DFT results

Sr2NiH5 (space group I4mm)
functional: r²SCAN
net moment: 0.00 μB per atom

RaMn2OsO6 (space group P1, No. 1)
functional: r²SCAN
net moment: 0.00 μB per atom

K2Hg(NO3)4 (space group I-42m, No. 121)
functional: r²SCANh
computed band gap with spin-orbit coupling: 4.56 eV
density: 2.86 g/cm³
energy above competing phases: 93 meV/atom

teepleite (Na2[B(OH)4]Cl)
functional: r²SCAN+rVV10
net moment: 0.00 μB per atom

Lu2CoGe2 (space group C2/m, No. 12)
functional: r²SCAN
energy of formation: -0.73 eV per atom

TlVF3 (space group P63/mmc, No. 194)
functional: r²SCAN+U
largest atomic moment: 2.20 μB
magnetisation: 0.00 T
lead of parallel spins over the best other order: -105 meV per magnetic atom

MgTi(BO3)2 (space group R-3, No. 148)
functional: r²SCANh
volume: 9.0 Å³ per atom

RbTmS2 (space group R-3m)
functional: GGA-PBE
volume: 26.9 Å³ per atom
measured: volume = 26.64 Å³/atom (293 K, diffraction)

Li3Pt2Sb2 (space group P-4m2, No. 115), NSP calculation
functional: r²SCAN
density: 9.00 g/cm³
cohesive energy: 3.74 eV/atom
states at Fermi level: 0.40 per eV per atom

CuCoF6 (space group C2/m, No. 12)
functional: r²SCAN+U
volume: 12.1 Å³ per atom

AgIn2PSe2 (space group I-4m2)
functional: HSE
computed band gap: 0.83 eV

RbLuCdF6 (space group P-3, No. 147)
functional: r²SCAN
energy of formation: -3.44 eV per atom

Cs2MnF6 (space group Fm-3m, No. 225)
functional: GGA-PBE
volume: 21.4 Å³ per atom

half-Heusler NaMgP
functional: r²SCAN
energy of formation: -0.67 eV per atom

BaIrGe2P (space group I4mm)
functional: r²SCAN
volume: 20.5 Å³ per atom

BaSrFe4O8 (space group P31m)
functional: r²SCAN
volume: 14.7 Å³ per atom
measured: BaSrFe4O8 (P-31m): volume = 14.88 Å³/atom (diffraction)

BaCaSi2O6 (space group C2/c, No. 15)
functional: HSE
computed least direct gap: 6.67 eV

ZrCl4 (space group P2/c, No. 13)
functional: GGA-PBE
density: 2.16 g/cm³
energy above competing phases: -415 meV/atom
cohesive energy: 4.25 eV/atom
measured: ZrCl4 (phase not stated): density = 2.8 g/cm³ (monoclinic)

Na2Mn3Cl8 (space group R-3m, No. 166)
functional: r²SCAN+U
remark: the magnetic order is undecided
net moment: 0.00 μB per atom

AgCuS (space group Cmcm, No. 63)
functional: r²SCANh
computed band gap: 1.03 eV
measured: AgCuS (room-temperature orthorhombic (beta), Cmc21): band gap = 0.9 eV (optical diffuse reflectance)

Li3RhH4 (space group Cmcm)
functional: DD-r²SCANH with spin-orbit coupling
excess of the least direct gap over the band gap by DD-r2SCANH: 0.13 eV

Si2O3ClF (space group P3, No. 143), start: r²SCAN
functional: G0W0@r²SCAN
least direct gap by G0W0 from r2SCAN: 10.09 eV
excess of the least direct gap over the band gap by G0W0 from r2SCAN: 0.07 eV

RbYS4 (space group P4/nbm, No. 125)
functional: r²SCAN+rVV10
bulk modulus: 48 GPa

CrCoGe (space group P63/mmc, No. 194)
functional: GGA-PBE
largest atomic moment: 2.39 μB
magnetisation: 0.00 T
size of the spin polarisation at Fermi level: 0.0 %
lead of parallel spins over the best other order: -142 meV per magnetic atom

Sc3Cu4Si4 (space group Immm, No. 71)
functional: GGA-PBEsol
energy of formation: -0.69 eV per atom

NbVF6 (space group I4/mmm, No. 139)
functional: r²SCAN+U
volume: 16.5 Å³ per atom

K2CoF6 (space group Fm-3m, No. 225)
functional: HSE
net moment: 0.00 μB per atom

Na5InO4 (space group Cc, No. 9)
functional: r²SCAN
net moment: 0.00 μB per atom

LiMoO2 (space group P21/m)
functional: r²SCAN
shear modulus: 100 GPa
Young's modulus: 249 GPa

Y2RuAl3 (space group R-3m, No. 166)
functional: r²SCAN
energy of formation: -0.61 eV per atom

CuInP2Se6 (space group P31c, No. 159)
functional: GGA-PBE
density: 4.27 g/cm³
energy above competing phases: -4 meV/atom
cohesive energy: 3.08 eV/atom

N3S4Br (space group Cmcm)
functional: r²SCAN+D4
volume: 22.4 Å³ per atom